When Hg3ZnS2Se2 [Cmm2] (-3% uniaxial strain along [100]) is calculated with r²SCAN, the mean atomic volume is 25.7 Å³/atom.
We ran r2SCANh on Hf2ZrSn2Se10 [P-3m1, #164] and found that its calculated Eg is 1.19 eV.
When ReRu3 [P63/mmc] is calculated with r²SCAN, the bulk elastic modulus is 356 GPa.
We ran PBEsol on Fe3CoPt4Ni4 [Pmm2, #25] and found that its formation energy from the elements is -0.15 eV atom⁻¹.
We ran PET-MAD-S 1.6 (machine-learned potential) on ordered In0.4Ga0.6As0.4Sb0.6 [R3m, #160] and found that its C44 is 23.99 GPa, its polycrystalline Poisson's ratio ν (Hill average) is 0.272, its empirically predicted hardness HV is 4.053 GPa, its polycrystalline longitudinal elastic wave velocity vl is 3.947 km s⁻¹, its aggregate shear-wave velocity VS is 2.208 km s⁻¹ and its elastic Debye temperature θD is 238.8 K.
When Cs3PoF [Pm-3m, #221] is calculated with LDA, the mean atomic volume is 35.8 Å³/atom.
We ran rev-vdW-DF2 on BAl5N5Sb [P3m1, #156] and found that its mean atomic volume is 12.4 Å³/atom.
When LuScMn4C4 [F222, #22] (+3.6% biaxial strain parallel to (001), zero out-of-plane strain) is calculated with r²SCAN, the near-Fermi-level density of states (DOS, window half-width ≈ 0.2 eV) is 0.761 states/eV per atom and the average in-plane stress (tensile positive) is 17.80 GPa.
When HfMo3N2 [P4mm, #99] is calculated with HSE06, the calculated Eg is 0.00 eV.
We ran PET-OMat-S+D3(BJ) (machine-learned potential) on FeTeCl7 [P1, #1] (pressurized to 8 GPa) and found that its mean atomic volume is 21.3 Å³/atom. In the lab, FeTeCl7 (P1) at ambient pressure shows a volume of 29.35 Å³/atom (diffraction).
We ran rev-vdW-DF2 on N [P-1] (+1.5% uniaxial strain along [010], other dimensions held) and found that its calculated direct band gap is 6.913 eV. As measured, N2 (Pa-3) has an optical gap of 8.5 eV (film, 6 K, VUV absorption).
We ran r²SCAN on Ba3VN3 [Cmcm] (on the lattice of Sr3VN3) and found that its average nearest-neighbour interatomic distance is 2.167 angstrom and its mean distance between the barium site and the 5 closest atoms is 2.760 angstrom.